DFT results

* trigonal GeTiO4 in P312, (0001) biaxial strain, ε∥ = +1%, ε⊥ = 0: DFT-PBEsol computed Eg (direct) 4.082 eV
* In2AlGaO6 in Cm, +4.5% biaxial strain in the (100) plane: WC computed Eg (direct) 1.450 eV
* Cu2InAlO4 in C2/m, +1% biaxial strain in the (001) plane: DFT-HSE06 computed Eg (direct) 2.561 eV
* α-CsCl, (111) biaxial strain, ε∥ = +1.5%, ε⊥ = 0: B3PW91 computed Eg (direct) 6.966 eV; vs experiment: unstrained CsCl (Pm-3m): band gap = 8.3 eV
* GeHfO3 in Pm-3m, on the lattice of GeTiO3: DFT-HSE06 computed Eg (direct) 2.858 eV
* monoclinic ZnWO4 in P2/c: DFT-PBE computed Eg (direct) 2.869 eV
* rock-salt RbH: DFT-HSE06 computed Eg (direct) 3.883 eV; vs experiment: band gap = 4.91 eV (powder, optical transmission)
* WMoS2Se2 in P-6m2, -1.5% biaxial strain in the (0001) plane: GW (G₀W₀@PBE) computed Eg (direct) 1.823 eV; vs experiment: WMoS2Se2 (alloy, P63/mmc): optical gap = 1.74 eV (nanostructure, UV-Vis absorbance)
* rhombohedral BiSbTe3 in R3m: PBE+D3(BJ) (remark: doubtful: the gap is so narrow that the bands may be crossed or inverted) computed Eg (direct) 0.095 eV
* w-BAs, +1.2% (0001) biaxial strain: GW (G₀W₀@PBE) computed Eg (direct) 2.451 eV; vs experiment: unstrained BAs (F-43m): smallest direct gap = 4.12 eV (298 K, ellipsometry)
* rhombohedral PbGa2ZrO6 in R32: PBE0@PBE computed Eg (direct) 4.872 eV
* fluorite CdF2 in Fm-3m, at 4 GPa: HSE06@PBE computed Eg (direct) 5.692 eV; vs experiment: CdF2 (Fm-3m) at ambient pressure: smallest direct gap = 8.4 eV
* PbTiO3 in Pm-3m, at 20 GPa: DFT-PBE computed Eg (direct) 1.516 eV
* monoclinic Ge3Si5 in Cm, +0.75% axial strain in the [100] direction: GFN1-xTB (tight binding) computed Eg (direct) 0.545 eV
* rhombohedral BaTiO3: DFT-r2SCAN computed Eg (direct) 3.090 eV; vs experiment: BaTiO3 (P4mm): smallest direct gap = 3.05 eV (298 K, optical absorption)
* rhombohedral InF3 in R-3c: DFT-PBEsol computed Eg (direct) 4.192 eV; vs experiment: band gap = 8.2 eV
* tetragonal SiZrO4 in I-4m2, -2.4% (001) biaxial strain: GW (G₀W₀@PBE) computed Eg (direct) 5.238 eV
* orthorhombic CaCdZn2O4 in Amm2, -1.5% (010) biaxial strain: DFT-PBEsol computed Eg (direct) 0.797 eV
* tetragonal InPS4 in I-4, +3% axial strain in the [100] direction: DFT-PBE computed Eg (direct) 2.419 eV; vs experiment: unstrained InPS4 (I-4): band gap = 3.44 eV
* trigonal InAlN2 in P3m1, -4.5% axial strain in the [0001] direction: PBE0@PBE computed Eg (direct) 3.005 eV; vs experiment: Al0.5In0.5N (alloy, wurtzite, P63mc): optical gap = 2.56 eV (film, sputtered on sapphire, degenerate n-type 10^20-10^21 cm-3, Burstein-Moss shifted)
* monoclinic SiO2 in C2/c, -2.25% (001) biaxial strain: DFT-PBE computed Eg (direct) 5.652 eV; vs experiment: unstrained SiO2 (P42/mnm): optical gap = 8.75 eV (single crystal, 290 K, optical absorption threshold)
* trigonal YGa2N3 in P-3m1: HSEsol computed Eg (direct) 2.440 eV
* rhombohedral MgZnO2 in R-3m: DFT-HSE06 computed Eg (direct) 4.112 eV; vs experiment: MgZnO2 (alloy, P63mc): band gap = 4.5 eV (film)
* CdAlInTe4 in I-4, at 1 GPa: HSE06@PBE computed Eg (direct) 1.812 eV